Computed values

We ran PBEsol on trigonal Al3 As2 Sb1 in P3m1 (in the Al3P2Sb lattice) and found that its K_0 is 87 GPa.

When kesterite Cu2ZnGeSe4 (under biaxial strain of -2.25% in the (001) plane) is calculated with PBEsol, the ε_⊥ (normal to the (001) plane) is 2.781 %.

When NbTe2 in R3m (at 8 GPa) is calculated with PBE+D3(BJ), the mean atomic volume is 23 Å³ per atom. When NbTe2 (C2/m) at ambient pressure is measured, the volume is 26.20 Å³/atom (diffraction).

We ran PBEsol on orthorhombic Hf3 N2 O3 in Cmc21 (in the Ti3N2O3 lattice) and found that its calculated minimum direct energy gap is 3.206 eV.

When a sheet of WMoS4 (+6% uniaxial strain in its plane, at right angles to a shortest lattice vector, other dimensions held) is calculated with Stillinger-Weber (force field), the strain energy is 33.33 meV per atom and the 2D uniaxial stress σ (positive in tension) is 5.973 N/m.

When Pt2SSe3 in Pm is calculated with optB88-vdW (remark: doubtful: it relaxed to a cell whose proportions differ from the given one's by over 8%), the mean atomic volume is 21 Å³ per atom.

When orthorhombic ordered Sn0.5Ge0.25Si0.25 in Pmm2 is calculated with PET-MAD-S 1.6 (machine-learned potential), the Hill-averaged shear modulus G_H is 28.54 GPa, the Hill-averaged Young's modulus is 72.69 GPa, the polycrystalline Poisson's ratio ν (Hill average) is 0.273, the hardness (Vickers, empirical estimate) is 4.310 GPa, the v_L (polycrystal) is 4.272 km/s and the aggregate shear-wave velocity V_S is 2.386 km/s.

When tetragonal As2 Cd1 Sn1 in P-4m2 is calculated with HSE06, the calculated band-gap energy is 0.0 eV. When As2 Cd1 Sn1 (chalcopyrite, I-42d) is measured, the band gap is 0.26 eV (298 K).

We ran LDA on tetragonal WSi2 in I4/mmm (-1.2% uniaxial strain along [001]) and found that its electronic density of states near the Fermi level (within about 0.2 eV) is 0.084 states/eV per atom.

When Ga6AlN7 in C2/m is calculated with HSE06+D3(BJ)-ATM, the calculated minimum direct energy gap is 2.257 eV.

We ran PBE on rhombohedral Ag2 Hf1 Mo1 O6 in R-3 (remark: doubtful: it includes the strain energy of another functional's geometry) and found that its E_form is -1.7 eV per atom.

When In5SbAs4 in I-4m2 is calculated with PBE0, the calculated band-gap energy is 0.5 eV.